r2SCAN+rVV10 predicts that a random alloy of CuGaTeSe [I-42d] has a cell volume per atom of 24.1 Å^3/atom.

DFT-r2SCAN predicts that a randomly mixed alloy of Cr₀.₇₅Zr₀.₂₅N [Fm-3m] has a cell volume per atom of 9.9 Å^3/atom.

DFT-r2SCAN predicts that CdSe [Fm-3m] has a cell volume per atom of 23.0 Å^3/atom. Experiment gives CdSe (P63mc) a volume of 28.05 Å³/atom (diffraction).

DFT-r2SCAN gives Ba₂ZnN₂ [I4/mmm] a cell volume per atom of 22.5 Å^3/atom. In experiments on Ba2ZnN2 (I4/mmm), the volume is 22.51 Å³/atom (diffraction).